{"compound": "SnVN2F2", "space_group": "Pm", "method": "PBEsol", "remark": "doubtful", "average DOS within approximately ±0.2 eV of the Fermi level [states/eV per atom]": 0.121, "spin polarization near the Fermi level [%]": 83.32}
{"compound": "Ge2HfZrO6", "space_group": "I4mm", "system": "at a pressure of 6 GPa", "method": "PBEsol", "atomic volume [A^3/atom]": 13.0}
{"compound": "B1 AlN", "method": "PBE", "remark": "without LO-TO splitting", "top zone-centre optical mode [cm-1]": 436, "lab value": "AlN (F-43m): highest zone-centre phonon = 646 cm⁻¹ (film, infrared spectroscopic ellipsometry)"}
{"compound": "TaB2", "space_group": "P6/mmm", "system": "using the VB2 cell parameters", "method": "LDA", "average DOS within approximately ±0.2 eV of the Fermi level [states/eV per atom]": 0.221, "mean magnitude of the group velocity on the Fermi surface [10⁵ m/s]": 11.56}
{"compound": "HfVPtSe6", "space_group": "P3m1", "method": "AM05", "remark": "doubtful: it includes the strain energy of another functional's geometry", "heat of formation [eV atom⁻¹]": -0.73}
{"compound": "CeC3O6H3", "space_group": "R3m", "system": "+2% equibiaxial strain in (0001)", "method": "PBEsol", "lattice constant a [Å]": 10.86, "unit-cell edge length c [Å]": 3.981, "density ρ [g/cm³]": 3.369, "⟨dNN⟩ [Å]": 1.294, "minimum first-shell distance around C [Å]": 1.113, "longest C bond length in the first coordination shell [Å]": 1.113, "lab value": "unstrained CeC3O6H3 (R3m): a = 10.706, c = 4.12 Å (296 K, diffraction)"}
{"compound": "GeSi2O6", "space_group": "C222", "system": "+3% equibiaxial strain in (010)", "method": "PBEsol", "strain energy [meV per atom]": 13.96, "mean in-plane stress (negative in compression) [GPa]": 5.299}
{"compound": "ZnAl2GeO6", "space_group": "P-6m2", "system": "at a pressure of 3 GPa", "method": "rev-vdW-DF2", "average DOS within approximately ±0.2 eV of the Fermi level [states/eV per atom]": 0.085}
{"compound": "Ca2Pb3Sn3", "space_group": "P-4m2", "method": "PBEsol", "remark": "doubtful", "average DOS within approximately ±0.2 eV of the Fermi level [states/eV per atom]": 0.424}
{"compound": "Pb2NI", "space_group": "R-3m", "method": "PBEsol", "density ρ [g/cm³]": 9.256, "⟨dNN⟩ [Å]": 2.787, "lattice constant a [Å]": 3.854, "unit-cell edge length c [Å]": 23.24, "average of the 3 shortest interatomic distances from the Pb site [Å]": 2.588}
{"compound": "Ba3SrNb2O9", "space_group": "P6_3/mmc", "system": "at a pressure of 4 GPa", "method": "CHGNet 0.3.0 (machine-learned potential)", "atomic volume [A^3/atom]": 16.5, "lab value": "Ba3SrNb2O9 (P63/mmc) at ambient pressure: volume = 16.33 Å³/atom (diffraction)"}
{"compound": "TaW2N3", "space_group": "Amm2", "system": "+1.5% equibiaxial strain in (100)", "method": "MACE-MPA-0 (machine-learned potential)", "atomic volume [A^3/atom]": 10.4}
{"compound": "SrTiO3", "space_group": "P4mm", "method": "PBE+SOC", "computed minimum direct energy gap [eV]": 2.341, "lab value": "SrTiO3 (Pm-3m): smallest direct gap = 3.85 eV (spectroscopic ellipsometry at room temperature)"}
{"compound": "CdZn5S4Se2", "space_group": "P3m1", "system": "under uniaxial strain of +1.6% in the [1-100] direction", "method": "MACE-MPA-0+D3(BJ) (machine-learned potential)", "atomic volume [A^3/atom]": 21.6}
{"compound": "Mg2AsI", "space_group": "R3m", "method": "HSE06@PBE", "computed minimum direct energy gap [eV]": 1.568}
{"compound": "Mn6IrNiN2", "space_group": "P4/mmm", "system": "at 2.5 GPa", "method": "PBEsol", "average DOS within approximately ±0.2 eV of the Fermi level [states/eV per atom]": 1.212}